Computed values

NaAcAu2 (No. 225) by r2SCAN => average volume per atom 25.9 A^3/atom
Tm3O4Cl (No. 63) by r²SCAN+rVV10 => average volume per atom 15.8 A^3/atom
YBe3As3 (No. 148) by r²SCAN+rVV10 => average volume per atom 17.8 A^3/atom
Cu8AgAl27As18Se18 (No. 115) by r²SCANh => average volume per atom 22.3 A^3/atom
CsCd4As3 (No. 123) by r2SCAN => average volume per atom 28.1 A^3/atom; vs experiment: volume 27.29 Å³/atom (200 K, diffraction)
Ba2Bi (No. 139) by PBEsol => average volume per atom 42.9 A^3/atom
La16Ni7FeIr8O48 (P-1) by r²SCAN+U => average volume per atom 12.4 A^3/atom
Sr3La(CN2)2F5 (No. 8) by r2SCAN => average volume per atom 14.4 A^3/atom
Bi7InTi16O44 (No. 1) by r²SCANh => average volume per atom 12.2 A^3/atom
ordered Sn0.25Ge0.75O2 (No. 154) by r2SCAN => average volume per atom 14.4 A^3/atom
Ge32PoSe31 (Pm-3m) by r2SCAN => average volume per atom 22.4 A^3/atom
Sc3Zn3O (No. 227) by r2SCAN => average volume per atom 15.3 A^3/atom
Cd3V2O8 (No. 26) by r2SCAN => average volume per atom 14.0 A^3/atom
wurtzite-derived Zn3MoN4 by r2SCAN => average volume per atom 12.1 A^3/atom; vs experiment: volume 12.33 Å³/atom (295 K, diffraction)
Sc2O2Te (I4/mmm) by r2SCAN => average volume per atom 16.2 A^3/atom
ilmenite-type MgGeO3 (No. 148) by r²SCAN+U => average volume per atom 9.7 A^3/atom; vs experiment: volume 9.67 Å³/atom (diffraction)
Ti3Nb2Ga3 (No. 193) by r2SCAN => average volume per atom 16.9 A^3/atom
Li7NbP4 (No. 215) by HSE06 => average volume per atom 16.9 A^3/atom
TiSn(BO3)2 (No. 148) by r2SCAN => average volume per atom 11.1 A^3/atom
LiBaPb11 (No. 12) by r²SCAN+rVV10 => average volume per atom 31.1 A^3/atom
BaNi2Sn2 (C2/m) by r2SCAN => average volume per atom 23.4 A^3/atom
Be2Sn2AsP3 (No. 5) by HSEsol => average volume per atom 19.9 A^3/atom
Sc4Ge3 (No. 220) by r2SCAN => average volume per atom 20.1 A^3/atom
BaZnInPb2 (I4mm) by r2SCAN => average volume per atom 30.1 A^3/atom